ordered Ga₀.₅Al₀.₅P (space group No. 115), biaxial ε_∥ = +2.4%, (110) plane
functional: GGA-PBEsol
volume: 20.8 Å³ per atom

trigonal selenium
functional: r²SCAN
volume: 29.1 Å³ per atom
measured: volume 26.10 Å³/atom (diffraction)

Ca2ZrTiO6 (space group P4/mmm)
functional: rigid-ion Morse (force field)
volume: 12.7 Å³ per atom

Nb₃Mo₃Co₇ (space group No. 160)
functional: MACE-MPA-0 (machine-learned potential)
volume: 13.1 Å³ per atom